Simulation summary

Y2NS (R-3m, no. 166)
functional: r2SCAN
Vzz at the Y nucleus: 0.65 ×10²¹ V/m²
Y-site field-gradient asymmetry parameter: 0.00
Vzz at the N nucleus: 0.05 ×10²¹ V/m²
N-site field-gradient asymmetry parameter: 0.00
unsigned quadrupole coupling constant (QCC) of N: 0.023 MHz
highest nuclear quadrupole resonance frequency of nitrogen: 0.017 MHz

IrAgF6 (I-4m2, no. 119)
functional: r²SCAN shifted to the HSE06 gap
n∞: 1.75
optical dielectric constant: 3.06
real part of the complex refractive index at 589 nm: 1.84
optical birefringence (λ → ∞): 0.056
double refraction for 589 nm light: 0.041
optical absorption edge at 1 μm⁻¹ (direct transitions only): 2.47 eV

CaBa3Ge2 (Ibam, no. 72)
functional: r2SCAN
first-order pressure coefficient of the electronic gap: -113 meV/GPa
theoretical volumetric deformation potential of the energy gap: 2.30 eV
theoretical dE_g^dir/d ln V: 2.30 eV
bulk modulus B: 20.3 GPa

GdFeO4 (I41/amd)
functional: HSE06
theoretical electronic band gap: 1.59 eV

SnMg (Amm2, no. 38)
functional: r2SCAN
number of electrons in occupied 5s states per Sn atom: 1.8
tin 5s band centre (filled states only, Fermi level at zero): -7.04 eV
number of electrons in occupied 5p states per Sn atom: 3.2
tin 5p band centre (filled states only, Fermi level at zero): -2.92 eV

Li3Mg5GeSb3 (R3m)
functional: r2SCAN
average net Bader charge per Li atom: 0.87 e
average net Bader charge per Mg atom: 1.55 e
average net Bader charge per Ge atom: -3.05 e
average net Bader charge per Sb atom: -2.44 e

T′-Sm2CuO4 (I4/mmm)
functional: r²SCAN+U
atomic volume: 13.1 Å3/atom

ZrHfS (P3m1, no. 156)
functional: r2SCAN
mean Hf Bader volume: 20.4 Å^3
mean Zr Bader volume: 18.7 Å^3
mean S Bader volume: 20.4 Å^3

Ag3Er2CsTe5 (Cmcm, no. 63)
functional: r²SCAN+rVV10
atomic volume: 30.5 Å3/atom
lab value: volume 30.75 Å³/atom (293 K, diffraction)

GdScGeH (I4/mmm)
functional: r2SCAN
number of electrons in occupied 5d states per Gd atom: 2.1
gadolinium 5d band centre (filled states only, Fermi level at zero): -2.76 eV
number of electrons in occupied 4f states per Gd atom: 7.1
gadolinium 4f band centre (filled states only, Fermi level at zero): -5.36 eV
number of electrons in occupied 3d states per Sc atom: 1.8
scandium 3d band centre (filled states only, Fermi level at zero): -1.50 eV

SiPF (R3m, no. 160)
functional: r²SCAN+rVV10
mh (∥ ab): 0.71 m_0
effective mass of holes in the c direction: 12 m_0

GaZnAgPd (F-43m, no. 216)
functional: r2SCAN
lightness (L*): 76
CIE 1976 a* coordinate: 18
colour coordinate b*: 6
CIE 1976 a,b chroma: 19

Mn2YbSb2 (P-3m1, no. 164)
functional: HSE06
theoretical direct band gap: 1.65 eV

Au3Cu4Ni (I4/mmm, no. 139)
functional: r2SCAN
free-carrier plasma frequency: 6.36 eV
root-mean-square Fermi velocity: 8.42 ×10⁵ m/s
bulk resistivity × electron mean free path: 10.4 ×10⁻¹⁶ Ω m²
smallest principal plasma frequency: 6.21 eV
maximum plasma energy ħω_p: 6.66 eV
resistivity–mean free path product along the best axis: 9.66 ×10⁻¹⁶ Ω m²

PbAgDy (P63mc, no. 186)
functional: r2SCAN
remark: 4f levels left out
theoretical electronic band gap: 0.00 eV

NdTe2 (P4/nmm, no. 129)
functional: r²SCAN+rVV10
optical reflectivity R at 450 nm: 37 %
optical reflectivity R at 550 nm: 25 %
optical reflectivity R at 633 nm: 27 %
optical reflectivity R at 650 nm: 28 %

ZrGeTeSe3 (Cmc21, no. 36)
functional: r²SCAN+rVV10
mean Zr Bader volume: 13.7 Å^3
mean Ge Bader volume: 18.5 Å^3
mean Te Bader volume: 35.6 Å^3
mean Se Bader volume: 29.2 Å^3

Mo10Si5P (I422)
functional: r2SCAN
number of electrons in occupied 4d states per Mo atom: 5.4
molybdenum 4d band centre (filled states only, Fermi level at zero): -3.15 eV
number of electrons in occupied 3p states per Si atom: 2.7
silicon 3p band centre (filled states only, Fermi level at zero): -4.51 eV
number of electrons in occupied 3p states per P atom: 3.4
phosphorus 3p band centre (filled states only, Fermi level at zero): -6.12 eV

Zn8Cu4Zr (I4/mmm, no. 139)
functional: r2SCAN
number of electrons in occupied 4d states per Zr atom: 3.7
zirconium 4d band centre (filled states only, Fermi level at zero): -1.79 eV
number of electrons in occupied 3d states per Cu atom: 9.8
copper 3d band centre (filled states only, Fermi level at zero): -3.37 eV
number of electrons in occupied 3d states per Zn atom: 10
zinc 3d band centre (filled states only, Fermi level at zero): -7.52 eV

Y4SeS3 (Pm-3m, no. 221)
functional: r2SCAN
optical reflectivity R at 450 nm: 35 %
optical reflectivity R at 550 nm: 76 %
optical reflectivity R at 633 nm: 86 %
optical reflectivity R at 650 nm: 87 %

EuBi(PO4)2 (I-4m2)
functional: r2SCAN
E_f: -2.51 eV per atom

C6H16In2N2Se5 (C2/c)
functional: r²SCAN+rVV10
number of electrons in occupied 5p states per In atom: 1.4
In 5p-band center vs. VBM (occupied states): -3.74 eV
number of electrons in occupied 2p states per C atom: 3.0
C 2p-band center vs. VBM (occupied states): -5.59 eV
number of electrons in occupied 4p states per Se atom: 4.6
Se 4p-band center vs. VBM (occupied states): -1.51 eV

Hf3ZrN3 (I-43m)
functional: r2SCAN
unsigned quadrupole coupling constant (QCC) of Zr: 15.6 MHz
highest nuclear quadrupole resonance frequency of zirconium: 4.69 MHz
Vzz at the N nucleus: 0.24 ×10²¹ V/m²
N-site field-gradient asymmetry parameter: 0.48
unsigned quadrupole coupling constant (QCC) of N: 0.116 MHz
highest nuclear quadrupole resonance frequency of nitrogen: 0.101 MHz

LiCuUS4 (Imm2)
functional: r2SCAN
atomic volume: 20.8 Å3/atom